First-principles data

With r²SCAN, we obtain for a neutral V_Cd center in CdZn5SeTe5 (space group P3m1) (48-atom cell) a calculated widest gap near the Fermi level of 1.723 eV and a calculated gap between filled and empty levels of 0.000 eV.

Calculations on a neutral As_Al center (site 1 of 3) in Ga3Al3P4As2 (space group P3m1) (48-atom cell) with HSE06 yield a calculated widest gap near the Fermi level of 0.453 eV and a calculated gap between filled and empty levels of 0.453 eV.

With HSE06, we obtain for a neutral Cu_i center in Cs2NaVO4 (space group P2_1/m) (32-atom cell) a calculated widest gap near the Fermi level of 3.360 eV, a calculated gap between filled and empty levels of 0.198 eV, a net spin moment of the cell of 1 μB and a largest spin moment on one atom of 0.381 μB.

With HSE06, we obtain for a S_P center in RbK2P (space group Fm-3m) (1 in 8) a calculated widest gap near the Fermi level of 1.012 eV and a largest spin moment on one atom of 0.008 μB.

Calculations on wolframite InTaO4 (space group P2/c) with BEEF-vdW yield a calculated widest gap near the Fermi level of 3.789 eV and a calculated gap between filled and empty levels of 3.789 eV.

With SCAN+rVV10, we obtain for a Hf_Sc center in Mg2ScBiO6 (space group R3) (1 in 7) a calculated widest gap near the Fermi level of 2.253 eV and a calculated gap between filled and empty levels of 0.000 eV.

With HSE06, we obtain for Ge substituting for Au in AuPO4 (space group C2/c) (1 in 6) a calculated widest gap near the Fermi level of 1.987 eV, a calculated gap between filled and empty levels of 1.987 eV, a net spin moment of the cell of 1 μB and a largest spin moment on one atom of 0.615 μB.

Calculations on a Cl_S center (site 1 of 4) in CsCrP2S7 (space group C2) (1 in 28) with r²SCAN+rVV10 yield a calculated widest gap near the Fermi level of 1.115 eV and a calculated gap between filled and empty levels of 1.115 eV.

Calculations on a neutral Ga_i center in Ga8AsSb7 (space group Amm2) (32-atom cell) with HSE06 yield a calculated widest gap near the Fermi level of 0.619 eV and a calculated gap between filled and empty levels of 0.000 eV.

Calculations on a neutral V_As center (site 2 of 6) in InGaAl4As6 (space group Cm) (36-atom cell) with LDA yield a calculated widest gap near the Fermi level of 0.458 eV and a calculated gap between filled and empty levels of 0.000 eV.

With HSE06, we obtain for a Ga_B center (site 2 of 2) in Al2B3N5 (space group Imm2) (1 in 15) a calculated widest gap near the Fermi level of 4.509 eV and a calculated gap between filled and empty levels of 4.509 eV.

With r²SCAN, we obtain for a Nb_Mg center in wurtzite-derived Mg2PN3 (1 in 12) a calculated widest gap near the Fermi level of 1.704 eV and a calculated gap between filled and empty levels of 0.893 eV. Experiment gives undoped Mg2PN3 (Cmc21) a band gap of 5.0 eV (powder, diffuse reflectance).

With DSH, we obtain for B substituting for Ga in hexagonal InGaO3 (space group P63/mmc) (1 in 6) (remark: doubtful) a calculated widest gap near the Fermi level of 3.684 eV. In the lab, undoped InGaO3 (β-Ga2O3 type, C2/m) shows a band gap of 3.3 eV (approximate).

Calculations on an I_Br center (4-fold site) in CsLi2Br3 (space group P-4m2) (1 in 24) with DD-PBE0 yield a calculated widest gap near the Fermi level of 7.068 eV and a calculated gap between filled and empty levels of 7.068 eV.

Calculations on a Ga_Pb center in CsKCdPb (space group Ama2) (1 in 8) with HSE06 (remark: doubtful) yield a calculated widest gap near the Fermi level of 0.397 eV and a calculated gap between filled and empty levels of 0.397 eV.

With Hartree-Fock, we obtain for Mg2Cd2HgTe5 (space group C2) a calculated widest gap near the Fermi level of 7.712 eV and a calculated gap between filled and empty levels of 7.712 eV.

With HSE06, we obtain for a neutral O vacancy (site 1 of 6) in BaLaZnNbO6 (space group P1) (40-atom cell) a calculated widest gap near the Fermi level of 2.493 eV and a calculated gap between filled and empty levels of 2.493 eV.

Calculations on a Fe_Mn center in RbK2Mn2F7 (space group I4/mmm) (1 in 4) with HISS (remark: not the ground state) yield a calculated widest gap near the Fermi level of 4.895 eV, a calculated gap between filled and empty levels of 4.895 eV, a net spin moment of the cell of 19 μB and a largest spin moment on one atom of 4.456 μB.

With HSE06, we obtain for zinc-blende GaN (space group F-43m) a calculated widest gap near the Fermi level of 3.033 eV and a calculated gap between filled and empty levels of 3.033 eV. Experimentally, it has a band gap of 3.3 eV (zincblende, 0 K, direct).

With HSE06, we obtain for a Se_O center in Ba2LaRuO6 (space group R-3) (1 in 18) (remark: not the ground state) a calculated widest gap near the Fermi level of 1.463 eV, a calculated gap between filled and empty levels of 1.463 eV, a net spin moment of the cell of 9 μB and a largest spin moment on one atom of 1.868 μB.

Calculations on a neutral V_Te center (site 3 of 4) in Zn3Al2Te6 (space group R3) (33-atom cell) with DD-RSH-CAM yield a calculated widest gap near the Fermi level of 1.951 eV and a calculated gap between filled and empty levels of 1.951 eV.

With PBEsol, we obtain for Se substituting for S (2-fold site) in KAsS3 (space group P1) (1 in 18) a calculated widest gap near the Fermi level of 1.641 eV and a calculated gap between filled and empty levels of 1.641 eV.

With HSE12s, we obtain for Sn3O4 (space group P2_1/c) a calculated widest gap near the Fermi level of 2.425 eV and a calculated gap between filled and empty levels of 2.425 eV. Experimentally, Sn3O4 (P21/c) has a band gap of 2.46 eV (powder, nanostructure, UV-vis diffuse reflectance).

Calculations on NaGaO2 (space group I-42d) with SCAN yield a calculated widest gap near the Fermi level of 3.301 eV and a calculated gap between filled and empty levels of 3.301 eV.

Calculations on a La_Sr center in BaSrNCl (space group R3m) (1 in 7) with r²SCAN yield a calculated widest gap near the Fermi level of 1.696 eV and a calculated gap between filled and empty levels of 0.000 eV.

Calculations on Ba2TiSnO6 (space group Fm-3m) with BLYP yield a calculated widest gap near the Fermi level of 2.821 eV and a calculated gap between filled and empty levels of 2.821 eV.

Calculations on a neutral Bi interstitial in Ba3Rh2BiO9 (space group P-3m1) (30-atom cell) with r²SCAN yield a calculated widest gap near the Fermi level of 0.404 eV and a calculated gap between filled and empty levels of 0.000 eV.

Calculations on Re substituting for Li in LiNbO2 (space group P63/mmc) (1 in 8) with LDA (remark: doubtful) yield a calculated widest gap near the Fermi level of 0.430 eV.

Calculations on a N_O center (next to 1 Mn and 2 Ti) in TiMnO4 (space group P2_1/c) (1 in 24) with DD-RSH-CAM yield a calculated widest gap near the Fermi level of 2.464 eV, a calculated gap between filled and empty levels of 2.464 eV, a net spin moment of the cell of 1 μB and a largest spin moment on one atom of 2.914 μB.

Calculations on a Fe_Ni center in NiBiF5 (space group C2/c) (1 in 4) with HISS (remark: not the ground state; doubtful) yield a calculated widest gap near the Fermi level of 4.501 eV.

With PBEsol+U, we obtain for PdZnF6 (space group R-3) a calculated widest gap near the Fermi level of 1.669 eV and a calculated gap between filled and empty levels of 1.669 eV.

Calculations on a Sn_Te center in hexagonal CdTe (1 in 18) with DD-r²SCANH (remark: doubtful) yield a calculated widest gap near the Fermi level of 0.904 eV and a calculated gap between filled and empty levels of 0.904 eV. When CdTe (P63mc) is measured, the band gap is 1.47 eV (film, UV-Vis absorption).